Au2CaLa3Si2 (P1, no. 1) by PBEsol -> volume 25.7 A^3/atom
AuCu (Pm-3m, no. 221), +1.2% equibiaxial strain in (001) by PBEsol -> volume 14.2 A^3/atom [observed: unstrained AuCu (P4/mmm): volume = 14.39 Å³/atom (diffraction)]
Ba2N6BrF (Pm) by r²SCAN -> volume 19.4 A^3/atom
Be2Zn3S4Te (R3m) by PBEsol -> volume 18.8 A^3/atom
FeRuSnZr (F-43m, no. 216) by SevenNet-0 (machine-learned potential) -> volume 16.3 A^3/atom
Cu2ZnGeS3Te (P1), at 6 GPa by HSE06 -> volume 19.3 A^3/atom
Co5NbPtTi (Pmm2, no. 25) by HSE06 -> volume 11.9 A^3/atom
Ag6InMg5 (Immm, no. 71) by PET-MAD-S 1.6 (machine-learned potential) -> volume 18.2 A^3/atom
FeMnWZn (F-43m, no. 216) by PBEsol -> volume 12.2 A^3/atom
MnFe5PtCo (Amm2), at 5 GPa by PET-OMat-S (machine-learned potential) -> volume 11.5 A^3/atom
Pt12AlSi3 (P4/mmm) by HSE06 -> volume 14.5 A^3/atom
AlFe2O6Sc (P4/mmm, no. 123) by r²SCAN -> volume 10.3 A^3/atom